TaPtAl(110) surface in #216, 10.6 Å thick by DFT-HSE06 => computed energy gap 0.00 eV
GaAl$_3$N$_3$P in #6 by DFT-HSE06 => computed energy gap 0.92 eV
MgSnO3 in R3c, (11-20) surface, 10.5 Å film by HSEsol => computed energy gap 2.71 eV [expt.: MgSnO3 (phase not stated): optical gap = 3.38 eV (film, direct allowed, spray-deposited from 1:1 Mg:Sn solution, annealed at 500 C, Tauc plot)]
Nb8Ge in Fmmm, (110) surface, 8.3 Å film by DFT-HSE06 => computed energy gap 0.00 eV
MoO$_2$Cl$_2$ in #9, two-dimensional (2D) nanosheet, 1 monolayer by rVV10 => computed energy gap 2.12 eV
SrSnS$_2$ in #11 by GW (G0W0 from r2SCAN) => computed energy gap 0.92 eV
Li$_2$SOH$_2$ in #31 by revM06 => computed energy gap 6.04 eV
Cu$_3$Si in #194 by r2SCAN+D4 => computed energy gap 0.00 eV
FrCrSe$_2$ in #160 by HSE12s => computed energy gap 1.51 eV
stishovite (SiO$_2$) in #136 by DFT-HSE06 => computed energy gap 7.62 eV [expt.: optical gap = 8.75 eV (single crystal, 290 K, optical absorption threshold)]
CaLa2Zn in P4mm, (110) surface, 7.7 Å film by DFT-PBEsol => computed energy gap 0.00 eV
AgRa2ReS4O2 in I4/mmm by DFT-r2SCAN => computed energy gap 0.00 eV
wurtzite CdO(10$\bar{1}$0) surface, 12.6 Å thick by HISS => computed energy gap 1.94 eV [expt.: bulk CdO (Fm-3m): band gap = 0.84 eV (100 K, thermoreflectance)]
ZrCuGa in #187 by DFT-HSE06 => computed energy gap 0.00 eV
SrLa$_2$(10$\bar{1}$0) surface in #164, 9.8 Å thick by HSE12s => computed energy gap 0.00 eV
WCoRh in Imm2 by HSE12s => computed energy gap 0.00 eV